formula	space group	system	theory	remark	result	lab value
Nb2WCN2	P3m1	-	DFT-PBEsol	doubtful	resistivity from phonons at 300 K (in the basal plane) 29.09 μΩ cm; resistivity from phonons at 300 K (along c) 89.48 μΩ cm; electron-phonon coupling constant λ 0.157; electrons' mean free path at 300 K 11.73 nm	-
bcc W	-	(001)-plane biaxial strain: -1%	DFT-r2SCAN	-	resistivity from phonons at 300 K (in the basal plane) 4.839 μΩ cm; resistivity from phonons at 300 K (along c) 4.989 μΩ cm; electron-phonon coupling constant λ 0.260; electrons' mean free path at 300 K 19.48 nm	unstrained W (Im-3m): resistivity = 5.28 μΩ cm (polycrystal, 293 K, handbook value), resistivity = 5.5 μΩ cm (bulk value), electron–phonon coupling constant = 0.28 (by McMillan's formula)
SrZn5	P6/mmm	-	DFT-PBEsol	-	resistivity from phonons at 300 K (in the basal plane) 16.84 μΩ cm; resistivity from phonons at 300 K (along c) 10.90 μΩ cm; electron-phonon coupling constant λ 0.447; electrons' mean free path at 300 K 9.285 nm	-
TiTaC2	R-3m, No. 166	-	DFT-PBEsol	-	resistivity from phonons at 300 K (in the basal plane) 14.18 μΩ cm; resistivity from phonons at 300 K (along c) 13.69 μΩ cm; electron-phonon coupling constant λ 0.488; electrons' mean free path at 300 K 7.073 nm	-
rock salt LaS	-	(001)-plane biaxial strain: -2.4%	DFT-PBEsol	doubtful	resistivity from phonons at 300 K (in the basal plane) 11.96 μΩ cm; resistivity from phonons at 300 K (along c) 14.79 μΩ cm; electron-phonon coupling constant λ 0.364	unstrained LaS (Fm-3m): resistivity = 25 μΩ cm (295 K); unstrained LaS (cubic, Fm-3m): resistivity = 25 μΩ cm
C15 ZrZn2	Fd-3m, No. 227	uniaxial strain ∥ [001]: -3%, transverse dimensions constant	DFT-r2SCAN	doubtful	resistivity from phonons at 300 K (in the basal plane) 82.69 μΩ cm; resistivity from phonons at 300 K (along c) 91.91 μΩ cm; electrons' mean free path at 300 K 1.440 nm	-
hexagonal close-packed Mg	-	external pressure of 8 GPa	DFT-r2SCAN	-	resistivity from phonons at 300 K (in the basal plane) 3.452 μΩ cm; resistivity from phonons at 300 K (along c) 3.016 μΩ cm; electron-phonon coupling constant λ 0.175; electrons' mean free path at 300 K 34.58 nm	Mg (P63/mmc) at ambient pressure: resistivity = 3.94 μΩ cm (single crystal, along c, 300 K), electron–phonon coupling constant = 0.35 (empirical, from tunnelling, Tc and specific heat); Mg (hcp, P63/mmc) at ambient pressure: resistivity = 4.48 μΩ cm (in the basal plane, 298 K)
Pt2Ga3	P-3m1, No. 164	using the Pt2Cu3 cell parameters	DFT-PBEsol	-	resistivity from phonons at 300 K (in the basal plane) 11.75 μΩ cm; resistivity from phonons at 300 K (along c) 23.12 μΩ cm; electron-phonon coupling constant λ 0.451; electrons' mean free path at 300 K 11.49 nm	-
AlB2-type ScB2	-	-	DFT-r2SCAN	-	resistivity from phonons at 300 K (in the basal plane) 8.451 μΩ cm; resistivity from phonons at 300 K (along c) 9.390 μΩ cm; electron-phonon coupling constant λ 0.319; electrons' mean free path at 300 K 13.48 nm	resistivity = 55 μΩ cm (293 K, approximate, read from a figure)
AlB2-type YB2	P6/mmm, No. 191	-	DFT-PBEsol	-	resistivity from phonons at 300 K (in the basal plane) 12.20 μΩ cm; resistivity from phonons at 300 K (along c) 14.83 μΩ cm; electron-phonon coupling constant λ 0.382; electrons' mean free path at 300 K 10.04 nm	resistivity = 39 μΩ cm (AlB2 type, single crystal, in the basal plane), resistivity = 39 μΩ cm (300 K)
Ti2InC	P63/mmc	-	DFT-PBEsol	-	resistivity from phonons at 300 K (in the basal plane) 8.609 μΩ cm; resistivity from phonons at 300 K (along c) 40.06 μΩ cm; electron-phonon coupling constant λ 0.128; electrons' mean free path at 300 K 18.63 nm	resistivity = 20 μΩ cm (300 K)
Ti2Ag	I4/mmm	-	DFT-r2SCAN	-	resistivity from phonons at 300 K (in the basal plane) 25.71 μΩ cm; resistivity from phonons at 300 K (along c) 17.78 μΩ cm; electron-phonon coupling constant λ 0.306; electrons' mean free path at 300 K 7.444 nm	-